Q: What does PBEsol give for monoclinic Ga₄CdAs₄Se (Cm, no. 8) (on the lattice of CdGa4P4Se) (remark: doubtful: it relaxed to a cell whose proportions differ from the given one's by over 8%)?
A: The me* is 0.06 m₀.

Q: What does MACE-MPA-0 (machine-learned potential) give for tetragonal NiPtCo₃Fe₅ (P4mm, no. 99) (-1.5% uniaxial strain along [110]) (remark: doubtful: it relaxed to a cell whose proportions differ from the given one's by over 8%)?
A: The cell volume per atom is 12.2 Å³ per atom.

Task: estimate the r²SCAN result for hexagonal SbF₃ (P6₃/mmc, no. 194) (remark: doubtful: two programs disagree under PBEsol).
Answer: refractive index n (λ = 193 nm) 2.673
Experimentally, SbF3 (Ama2) has a refractive index of 1.62 (at 589 nm, middle principal value).

Q: What does PET-OMat-S (machine-learned potential) give for tetragonal Zn₄Li₁₀O₉ (P4₂/nmc, no. 137) (+0.5% biaxial strain in the (001) plane)?
A: The energy relative to the unstrained structure is 0.282 meV atom⁻¹ and the mean in-plane stress (negative in compression) is 0.914 GPa.

Task: estimate the HSE06 result for rhombohedral TlKI₂ (R3̄m, no. 166).
Answer: calculated lowest direct bandgap 3.825 eV and hole effective mass (harmonic mean over directions) 1.089 m₀

Q: What does r²SCAN give for rhombohedral SnGa₆Pd₈Ge (R3, no. 146) (-0.5% biaxial strain in the (0001) plane)?
A: The cell volume per atom is 15.3 Å³ per atom.

Task: estimate the PBEsol result for orthorhombic PtCuNb₁₆ (Cmmm, no. 65) (+2.4% biaxial strain in the (010) plane).
Answer: N(E) within ~0.4 eV of EF 0.975 states/eV per atom, energy relative to the unstrained structure 13.01 meV atom⁻¹ and mean in-plane stress (negative in compression) 4.785 GPa

Q: What does r²SCAN give for scheelite-type ZrGeO₄ (-1% biaxial strain in the (001) plane)?
A: The cell volume per atom is 10.4 Å³ per atom.
Experimentally, unstrained ZrGeO4 (I41/a) has a volume of 10.41 Å³/atom (diffraction).

Task: estimate the r²SCAN result for rhombohedral GaPd₂Ba (R3̄m, no. 166) (-0.5% biaxial strain in the (0001) plane).
Answer: cell volume per atom 23.5 Å³ per atom

Task: estimate the optB88-vdW result for rhombohedral PtSe (R3̄m, no. 166).
Answer: calculated band gap Eg 0.00 eV

Task: estimate the LDA result for orthorhombic Ag₂SrGeS₂Se₂ (P2₁2₁2, no. 18) (remark: doubtful: it includes the strain energy of another functional's geometry).
Answer: energy relative to the C2 ordering 3.622 meV atom⁻¹

Task: estimate the PBEsol result for Cr2InC (P63/mmc).
Answer: N(E) within ~0.2 eV of EF 1.032 states/eV per atom, electron spin polarization in an energy window around EF 17.15 % and maximum atom-resolved spin moment 0.562 μB

Q: What does PBEsol give for CaCoRuGe2 (I-4m2) (+0.8% uniaxial strain along [001])?
A: The calculated band gap Eg is 0.00 eV.

Task: estimate the evGW0@PBEsol result for monoclinic Zn₆SSeTe₄ (Cm, no. 8).
Answer: calculated band gap Eg 2.12 eV

Q: What does MACE-MPA-0 (machine-learned potential) give for Ba2NiAg3Si2 (P3m1) (on the lattice of Ba2NiCu3Si2)?
A: The C44 is 21.23 GPa, the Poisson's ratio νH in the Hill approximation is 0.364, the aggregate compressional wave velocity VP is 4.180 km s⁻¹, the speed of sound (shear waves, polycrystal) is 1.931 km s⁻¹ and the Debye temperature from elastic wave velocities is 232.1 K.

Q: What does r²SCAN give for Sn4Pb2S3Te3 (Pm)?
A: The calculated lowest direct bandgap is 0.272 eV.

Q: What does r²SCAN give for rhombohedral W₂NbB₆ (R3̄m, no. 166)?
A: The a is 5.303 angstrom, the unit-cell parameter c is 9.919 angstrom, the theoretical density is 10.84 g/cm^3 and the mean nearest-neighbour distance is 1.949 angstrom.

Q: What does HSE06 give for rhombohedral Sn₂RbAgO₃ (R3̄m, no. 166)?
A: The calculated band gap Eg is 1.27 eV.

Q: What does MACE-MPA-0 (machine-learned potential) give for TlAlO2 (Ima2)?
A: The formation energy per atom is -2.24 eV/atom.

Q: What does HSE06 give for orthorhombic Cd₃BaO₄ (Cmmm, no. 65) (remark: doubtful)?
A: The calculated band gap Eg is 0.84 eV.

Task: estimate the r²SCAN result for monoclinic Hg₂Cd₃Se₂Te₃ (Cm, no. 8) (+0.8% biaxial strain in the (001) plane).
Answer: calculated band gap Eg 0.00 eV

Q: What does HLE17 give for γ-TaNO?
A: The calculated lowest direct bandgap is 2.409 eV.
In the lab, it shows a smallest direct gap of 2.59 eV (powder, optical).

Q: What does PET-OMat-S (machine-learned potential) give for orthorhombic Ru₃FeCa₂Si₂P₂ (Ima2, no. 46)?
A: The speed of sound (shear waves, polycrystal) is 3.632 km s⁻¹ and the Debye temperature from elastic wave velocities is 473.6 K.

Task: estimate the MACE-MPA-0 (machine-learned potential) result for Nb8Ni3Pd (C2/m).
Answer: bulk modulus B0 187 GPa